Calculated properties

Task: estimate the r2SCAN result for RuTaO4 [C2/m].
Answer: average volume per atom 11 Å3/atom

Q: What does r2SCAN give for Pr3CoC4 [C2/m, No. 12]?
A: The average volume per atom is 16 Å3/atom.

Q: What does r²SCAN+rVV10 give for In24IrAs7Se24 [Cm]?
A: The average volume per atom is 29 Å3/atom.

Task: estimate the r2SCAN result for Ti24Al8C16O [P3m1] (no spin).
Answer: average volume per atom 13 Å3/atom

Q: What does r2SCAN give for MgPd2Si [Cmcm, No. 63]?
A: The average volume per atom is 15 Å3/atom.

Task: estimate the r²SCAN+U result for CaMg7Ni16O32 [I-42m, No. 121].
Answer: average volume per atom 10 Å3/atom

Q: What does r²SCAN+rVV10 give for Ca6HfO8 [Fm-3m]?
A: The average volume per atom is 14 Å3/atom.

Q: What does HSE06 give for CdSiAsP [I212121, No. 24]?
A: The average volume per atom is 23 Å3/atom.

Q: What does r2SCAN give for Ho2GaSe [Cmcm, No. 63]?
A: The average volume per atom is 23 Å3/atom.

Task: estimate the r2SCAN result for RbAs [P212121, No. 19].
Answer: average volume per atom 35 Å3/atom
In experiments on it, the volume is 34.27 Å³/atom (diffraction).

Task: estimate the r2SCAN result for Bi3(TeO6)(BO3) [P63].
Answer: average volume per atom 14 Å3/atom
As measured, Bi3(TeO6)(BO3) (P63) has a volume of 13.97 Å³/atom (293 K, diffraction).

Task: estimate the r2SCAN result for Ag2ZrTeO6 [R-3].
Answer: average volume per atom 12 Å3/atom

Q: What does r2SCAN give for Ca5V3O13 [P63/m, No. 176]?
A: The average volume per atom is 14 Å3/atom.

Task: estimate the r²SCAN0 result for Ba16O15Se [Im-3m, No. 229].
Answer: average volume per atom 22 Å3/atom

Task: estimate the r2SCAN result for Ti3Pd12Hg [P4/mmm, No. 123].
Answer: average volume per atom 15 Å3/atom

Q: What does r2SCAN give for Pt2InSn [P63/mmc, No. 194]?
A: The average volume per atom is 19 Å3/atom.

Q: What does r2SCAN give for Sc2Ta3Ge4 [P21/c, No. 14]?
A: The average volume per atom is 17 Å3/atom.

Q: What does r2SCAN give for CaHgO2 [R-3m, No. 166]?
A: The average volume per atom is 17 Å3/atom.

Task: estimate the r²SCAN+U result for Sr16CoSc7W8O48 [P1, No. 1].
Answer: average volume per atom 13 Å3/atom

Q: What does r²SCAN+rVV10 give for Ca2Au17 [R-3m, No. 166]?
A: The average volume per atom is 19 Å3/atom.

Task: estimate the r²SCAN+rVV10 result for thallium gallium diselenide (TlGaSe2) [I4/mcm, No. 140].
Answer: average volume per atom 26 Å3/atom
Experimentally, TlGaSe2 (I4/mcm) has a volume of 26.01 Å³/atom (diffraction).

Task: estimate the r2SCAN result for Sc2PdGe [P21/m].
Answer: average volume per atom 19 Å3/atom

Q: What does HSE06 give for HfNF [R-3m, No. 166]?
A: The average volume per atom is 12 Å3/atom.

Q: What does r2SCAN give for ordered Mg1.5Hg0.5Au [P4/mmm, No. 123]?
A: The average volume per atom is 18 Å3/atom.